{"compound": "B7N6P", "space_group": "R3m", "method": "r²SCAN", "cell parameter a [angstrom]": 2.621, "c-axis length [angstrom]": 46.31, "theoretical density [g/cm³]": 3.448, "avg. NN distance rNN [angstrom]": 1.579}
{"compound": "Sr-Ca-In-Bi compound Sr2CaIn3Bi6", "space_group": "#12", "method": "PET-MAD-S 1.6 (machine-learned potential)", "transverse sound velocity vt of the polycrystalline aggregate [km/s]": 1.209, "Debye temperature (elastic) [K]": 129.2}
{"compound": "sodium mercury telluride (Na2HgTe2)", "space_group": "#11", "method": "HSE06", "calculated electronic band gap [eV]": 0.00}
{"compound": "scandium gold silicide (ScAu5Si)", "space_group": "#123", "method": "HSE06", "remark": "doubtful: it includes the strain energy of another functional's geometry", "formation energy [eV/atom]": -0.29}
{"compound": "V-Ni compound V4Ni", "space_group": "#12", "system": "-3% biaxial strain in the (001) plane", "method": "MS-B86bl", "density of states N(E) averaged over approximately EF ± 0.2 eV [states/eV per atom]": 1.268}
{"compound": "strontium calcium silver arsenide (SrCaAgAs)", "space_group": "#216", "method": "PET-OMAD-S (machine-learned potential)", "lowest q = 0 optical phonon frequency ν_opt (minus sign if imaginary) [cm-1]": 76.62}
{"compound": "Sc2AsSe", "space_group": "#59", "method": "PBEsol", "bulk elastic modulus [GPa]": 90}
{"compound": "Y-Cu compound YCu", "space_group": "#221", "method": "rSCAN", "density of states N(E) averaged over approximately EF ± 0.4 eV [states/eV per atom]": 0.620}
{"compound": "K2HgSnSe4", "space_group": "I-42m", "system": "+1.5% biaxial strain in the (001) plane", "method": "HSE06", "cell volume per atom [Å³ per atom]": 30.4, "experiment": "unstrained K2HgSnSe4 (I-42m): volume = 28.27 Å³/atom (diffraction)"}
{"compound": "terbium ruthenium boride (TbRu2B2)", "space_group": "#139", "method": "PBEsol+SOC", "magnetization M [μB per atom]": 1.21}
{"compound": "Mg2Bi2S4BrCl", "space_group": "Cm", "method": "r²SCAN", "direction-averaged hole mass mh (harmonic mean) [mₑ]": 1.278}
{"compound": "Cd5ZnSe4Te2", "space_group": "#8", "method": "r²SCAN", "cell volume per atom [Å³ per atom]": 29.8}
{"compound": "zinc gallium hafnium nitride (ZnGa2HfN4)", "space_group": "#121", "method": "PET-OMat-S (machine-learned potential)", "second-order elastic constant C44 [GPa]": 81.71, "Poisson's ratio (Voigt–Reuss–Hill average)": 0.311, "polycrystalline P-wave velocity [km/s]": 5.787, "transverse sound velocity vt of the polycrystalline aggregate [km/s]": 3.032, "Debye temperature (elastic) [K]": 432.4}
{"compound": "calcium magnesium oxide (Ca3MgO)", "space_group": "#221", "method": "PBEsol", "cell volume per atom [Å³ per atom]": 23.8}
{"compound": "Li3VS2Se2", "space_group": "#35", "method": "r²SCAN+D3(BJ)-ATM", "low-frequency dielectric constant": 4.3}
{"compound": "strontium palladium platinum oxide (SrPdPt2O6)", "space_group": "#65", "system": "+4.5% biaxial strain in the (100) plane", "method": "r²SCAN", "lowest q = 0 optical phonon frequency ν_opt (minus sign if imaginary) [cm-1]": 104.7}
{"compound": "Ru-Cu compound RuCu8", "space_group": "#139", "method": "HSE06", "cell volume per atom [Å³ per atom]": 12.2}
{"compound": "hafnium indium boride (Hf3InB)", "space_group": "#221", "method": "LDA", "density of states N(E) averaged over approximately EF ± 0.2 eV [states/eV per atom]": 0.496}
{"compound": "Ni-In-Sn compound Ni2In3Sn", "space_group": "#42", "method": "r²SCAN", "cell volume per atom [Å³ per atom]": 18.5}
{"compound": "Mn-Co-Ir-Sn compound MnCoIrSn", "space_group": "#47", "method": "PBEsol", "cell volume per atom [Å³ per atom]": 14.2}
{"compound": "CdZnSi2SbP3", "space_group": "P1", "method": "HSE06", "cell parameter a [angstrom]": 5.669, "length of lattice vector b [angstrom]": 5.753, "c-axis length [angstrom]": 6.685, "theoretical density [g/cm³]": 4.217, "avg. NN distance rNN [angstrom]": 2.348, "shortest Si–X distance (X in the first shell) [angstrom]": 2.263}
{"compound": "iron zinc germanide (Fe2Zn2Ge)", "space_group": "#164", "method": "RPA@PBEsol", "remark": "doubtful: it includes the strain energy of another functional's geometry", "formation energy [eV/atom]": 0.02}
{"compound": "caesium bifluoride", "space_group": "#166", "method": "SCAN+rVV10", "formation energy [eV/atom]": -2.42, "experiment": "CsHF2 (I4/mcm): formation enthalpy = -923.8 kJ/mol (single crystal, 298 K)"}
{"compound": "AgGa3As2Se2", "space_group": "#115", "system": "+1.2% biaxial strain in the (110) plane", "method": "r²SCAN", "lowest q = 0 optical phonon frequency ν_opt (minus sign if imaginary) [cm-1]": 31.40}
{"compound": "hafnium niobium nitride (Hf2NbN3)", "space_group": "#71", "method": "PBEsol", "formation energy [eV/atom]": -1.66}
{"compound": "silver copper indium telluride (AgCuIn2Te4)", "space_group": "#121", "method": "N12", "cell volume per atom [Å³ per atom]": 31.6}
{"compound": "copper cadmium chloride (Cu2CdCl4)", "space_group": "#111", "method": "r²SCAN", "formation energy [eV/atom]": -0.87}
{"compound": "Ga2PAs", "space_group": "P3m1", "method": "r²SCAN+SOC", "cell volume per atom [Å³ per atom]": 21.5}
{"compound": "Ru-Rh-In-Sn compound RuRhInSn", "space_group": "#216", "method": "PBEsol", "remark": "without LO-TO splitting", "ω_max(Γ) [cm-1]": 179}
{"compound": "Ta-Mo compound TaMo5", "space_group": "#10", "method": "PET-MAD-S 1.6 (machine-learned potential)", "cell volume per atom [Å³ per atom]": 16.1}
{"compound": "Sr3S2Se", "space_group": "#164", "method": "MS-B86bl", "formation energy [eV/atom]": -2.15}
{"compound": "ordered Cd0.8Zn0.2Te", "space_group": "#119", "method": "LDA", "direction-averaged hole mass mh (harmonic mean) [mₑ]": 0.142}